{"compound": "WNbTaSe5S", "space_group": "#8", "method": "r²SCAN+D3(BJ)-ATM", "remark": "doubtful: it includes the strain energy of another functional's geometry", "enthalpy of mixing ΔH_mix from the Cm end members TaNbWS6 and TaNbWSe6 [meV/atom]": -5.870}
{"compound": "MnB2", "space_group": "#191", "system": "neutral Mn-site vacancy (V_Mn), 24-atom cell, B-rich", "method": "PBEsol", "formation enthalpy [eV]": 0.5}
{"compound": "MnSb2F12", "space_group": "#2", "system": "nanosheet, 1 layer", "method": "LDA", "net magnetization [μB per atom]": 0.3}
{"compound": "BeCd3Zn2S6", "space_group": "P3m1", "method": "r²SCANh", "calculated largest energy gap near the Fermi level [eV]": 2.558, "calculated energy separation between the highest filled and lowest empty states [eV]": 2.558}
{"compound": "VO2(R)", "system": "neutral vanadium-site vacancy (v_V), 24-atom cell, O-rich", "method": "PBEsol", "formation enthalpy [eV]": -2.6}
{"compound": "rutile HfO2", "system": "F-on-O substitution (F_O), 12.5% F", "method": "HSEsol", "calculated largest energy gap near the Fermi level [eV]": 4.396, "calculated energy separation between the highest filled and lowest empty states [eV]": 0.377, "net magnetic moment of the simulation cell (spin only) [μB]": 0.997, "highest spin moment of any atom [μB]": 0.364, "measured": "undoped HfO2 (monoclinic, P21/c): band gap = 5.8 eV"}
{"compound": "alpha-GeSe", "space_group": "Pnma", "system": "sheet, 1 layer", "method": "PBEsol", "ionization potential [eV]": 4.6, "measured": "GeSe (orthorhombic layered, Pnma): ionisation energy = 5.48 eV (XPS)"}
{"compound": "PtPdSe4O10", "space_group": "#2", "method": "PW91", "remark": "doubtful", "hole eff. mass (directional harmonic avg.) [m_e]": 1.639}
{"compound": "ordered Ge0.375Sn0.25Si0.375", "space_group": "#8", "method": "SevenNet-l3i5 (machine-learned potential)", "average volume per atom [Å^3/atom]": 25}
{"compound": "CdI2-type VTe2", "system": "nanosheet, 2 layers", "method": "vdW-DF-C09", "net magnetization [μB per atom]": 0.3}
{"compound": "L12 Pt3Ag", "method": "EAM (force field)", "mixing enthalpy (reference states: Pt and Ag, both in space group Fm-3m) [meV/atom]": 137.7}
{"compound": "MnCoB", "space_group": "Fmmm", "method": "revPBE", "electronic density of states near the Fermi level (within about 0.4 eV) [states/eV per atom]": 0.892, "spin polarization ratio near the Fermi energy [%]": 2.09, "highest spin moment of any atom [μB]": 1.153}